DFT results

Calculations on Fe₂PtCo (P2/m, No. 10) with GGA-PBE yield a volume of 13 Å³ per atom. Calculations on Si5C3Ge2 (I-4m2) (+0.8% biaxial strain in the (001) plane) with SevenNet-l3i5 (machine-learned potential) (remark: doubtful: it relaxed to a cell whose proportions differ from the given one's by over 8%) yield a volume of 14 Å³ per atom. With r²SCAN, we obtain for PbAg₂ (P6/mmm, No. 191) a volume of 22 Å³ per atom. Calculations on Ti2NbVO8 (C2/m) (at 3 GPa) with GGA-PBE yield a volume of 11 Å³ per atom. With GGA-PBEsol, we obtain for Al₄CuRu (P2₁/m, No. 11) a volume of 16 Å³ per atom. With r²SCAN, we obtain for TiO₂ (titania) (P3₁21, No. 152) a volume of 20 Å³ per atom. As measured, TiO2 (P42/mnm) has a volume of 10.41 Å³/atom (diffraction). With DFT-LDA, we obtain for hcp tantalum metal a volume of 18 Å³ per atom. As measured, Ta (P-421m) has a volume of 18.44 Å³/atom (295 K, diffraction). With GGA-PBEsol, we obtain for SnGe₇ (P3m1, No. 156) ((0001) plane strained biaxially by +1.5%) a volume of 25 Å³ per atom. With LAK, we obtain for delta′-NbN (P63/mmc) a volume of 11 Å³ per atom. When it is measured, the volume is 10.55 Å³/atom (diffraction). Calculations on Pb₃CdTe₄ (Pm3̄m, No. 221) ((001) plane strained biaxially by +2.4%) with PET-OMAD-S (machine-learned potential) yield a volume of 33 Å³ per atom. With rigid-ion Morse (force field), we obtain for MgZn3O4 (P3m1) (+1.2% biaxial strain in the (0001) plane) a volume of 12 Å³ per atom. With GGA-PBEsol, we obtain for RhHf₂ (I4/mcm, No. 140) a volume of 19 Å³ per atom. With GGA-PBEsol, we obtain for GaV₆Si (Pm3̄, No. 200) ((001) plane strained biaxially by -3%) a volume of 12 Å³ per atom. With r²SCAN, we obtain for NiCo₂RuSi₈ (C2/m, No. 12) ((100) plane strained biaxially by -2%) a volume of 13 Å³ per atom. With MACE-MPA-0 (machine-learned potential), we obtain for Ga₅NiLu₃ (P6̄2m, No. 189) a volume of 18 Å³ per atom. Calculations on Mo₂ZrHfSi₂ (Pmc2₁, No. 26) ((001) plane strained biaxially by -0.8%) with GGA-PBEsol yield a volume of 16 Å³ per atom. With GGA-PBEsol, we obtain for HfV4C3 (P63/mmc) a volume of 11 Å³ per atom. Calculations on Cu₂CdMg₃Te₆ (Pm, No. 6) with SevenNet-l3i5 (machine-learned potential) yield a volume of 32 Å³ per atom. With GGA-PBEsol, we obtain for NbV₂RuO₈ (Cm, No. 8) (uniaxial strain ε = +0.75% along [001]) a volume of 12 Å³ per atom. Calculations on Ga2PSb (P-4m2) with MACE-MPA-0+D3(BJ) (machine-learned potential) yield a volume of 24 Å³ per atom. With GFN1-xTB (tight binding), we obtain for GaAl2P3 (Cc) a volume of 22 Å³ per atom. Calculations on NiCoC₂O₆ (R3̄, No. 148) ((101̄0) plane strained biaxially by -0.8%) with GGA-PBE yield a volume of 9 Å³ per atom. Calculations on NiO (P4/nmm) with optB88-vdW yield a volume of 11 Å³ per atom. Measurements on NiO (Fm-3m) find a volume of 9.08 Å³/atom (diffraction). Calculations on zinc-blende CdTe (F-43m) (-1.5% uniaxial strain along [111]) with DFT-LDA yield a volume of 33 Å³ per atom. Experiment gives unstrained CdTe (F-43m) a volume of 34.01 Å³/atom (diffraction). With PBE+D3(BJ), we obtain for W3MoSe6Te2 (Pmm2) a volume of 21 Å³ per atom. With MEAM (force field), we obtain for Fe (iron) (I4/mmm, No. 139) ((001) plane strained biaxially by -0.5%) a volume of 12 Å³ per atom. Experiment gives unstrained Fe (Im-3m) a volume of 11.64 Å³/atom (10 K, diffraction). Calculations on GeSiO4 (C2221) with r²SCAN yield a volume of 15 Å³ per atom. With GGA-PBE, we obtain for NiPd₃Ge₂Si₂ (Pm, No. 6) (uniaxial strain ε = -0.75% along [100]) a volume of 15 Å³ per atom. Calculations on Al2PAs (R3m) (-0.5% biaxial strain in the (0001) plane) with rSCAN yield a volume of 21 Å³ per atom. With GFN1-xTB (tight binding), we obtain for Pt₇Cu (Fm3̄m, No. 225) (uniaxial strain ε = -1% along [110]) a volume of 17 Å³ per atom. When unstrained Pt7Cu (Fm-3m) is measured, the volume is 14.77 Å³/atom (diffraction). Calculations on V₃Ti₁₀Ge (P6₃/mmc, No. 194) with GGA-PBE yield a volume of 17 Å³ per atom. With TPSS, we obtain for BaCaTi2O6 (Amm2) a volume of 12 Å³ per atom.